Crystal  Space group  System  Theory  Remark  Result  expt.
orthorhombic Al8WTi3  No. 38  Mn incorporated on the Ti sublattice (site 2 of 3), 1-in-9 replacement  GGA-PBEsol  -  electronic DOS in a window of about ±0.4 eV centered on the Fermi energy 0.535 states/eV per atom; spin polarization near E_F 2.06 %; total magnetic moment per cell 2.97 Bohr magnetons; maximum site-projected spin moment 2.650 Bohr magnetons  -
chalcopyrite GaAgTe2  -  -  r2SCAN meta-GGA  -  m_e* 0.08 m_e  -
orthorhombic SnCuNi2  No. 40  -  PET-OMat-S (machine-learned potential)  -  ΔH_f -0.12 eV atom⁻¹  -
monoclinic Ga4GeS8  No. 12  (110)-oriented surface, 3.5 Å thick film  HSEsol  doubtful: the cells may differ in a second way, such as a distortion that only some of them made, so their differences needn't come from the stated change  theoretical minimum direct band gap 2.275 eV  -
monoclinic Sn4Ni3  No. 12  -  GGA-PBE  -  V/N 18.4 Å3/atom  volume 17.86 Å³/atom (diffraction)
chalcopyrite ZnSiP2  No. 122  neutral Zn antisite on the P site, 32-atom supercell  r2SCAN meta-GGA  doubtful  total magnetic moment per cell 0.111 Bohr magnetons; maximum site-projected spin moment 0.008 Bohr magnetons  -
In2Ga2AlAs5  R3m  (11-20) surface, 6.3 Å film  HSEsol  -  electron affinity χ 4.53 eV  -
LiCuCl2  P3m1  (11-20) surface, 7.8 Å film  GGA-PBE  -  ionization potential (IP) 5.31 eV  -
1T-SnSe2  No. 164  isolated sheet, number of layers: 2  PBE+D3  -  electron affinity χ 5.56 eV  SnSe2 (P-3m1): electron affinity 5.18 eV (n-type)
orthorhombic VTiHfN3  No. 44  (010)-oriented surface, 6.5 Å thick film  GGA-PBE  -  average nearest-neighbor distance ⟨d_NN⟩ 2.073 Å; slab thickness between the outermost nuclei 4.508 Å; minimum interatomic distance 1.924 Å  -
tetragonal CdMgS2  No. 123  (110)-oriented surface, 13.3 Å thick film  GGA-PBEsol  -  ionization potential (IP) 4.81 eV  -
trigonal AlGa2P3  No. 156  neutral F in an interstitial position, 24-atom supercell  DFT-LDA  doubtful  total magnetic moment per cell 0.000 Bohr magnetons; maximum site-projected spin moment 0.000 Bohr magnetons  -
HfZr3O8  I-42m  neutral F interstitial, 24-atom cell  revTPSS  -  total magnetic moment per cell 1 Bohr magnetons; maximum site-projected spin moment 0.431 Bohr magnetons  -
wurtzite InN  -  (10-10)-oriented surface, 9.2 Å thick film  r2SCAN meta-GGA  -  surface energy σ 1.42 J/m^2  -
rock-salt ScN  -  -  PET-MAD-S 1.6+D3(BJ) (machine-learned potential)  -  V/N 11.1 Å3/atom  volume 10.94 Å³/atom (diffraction)
Cd8Zn4SeS7Te4  P1  -  GGA-PBEsol  -  crystallographic density D_x 5.285 g/cc; average nearest-neighbor distance ⟨d_NN⟩ 2.484 Å; unit-cell parameter a 7.970 Å; b-axis lattice constant 8.385 Å; c-axis length 10.83 Å; average distance between Se and its 4 nearest neighbours 2.555 Å  -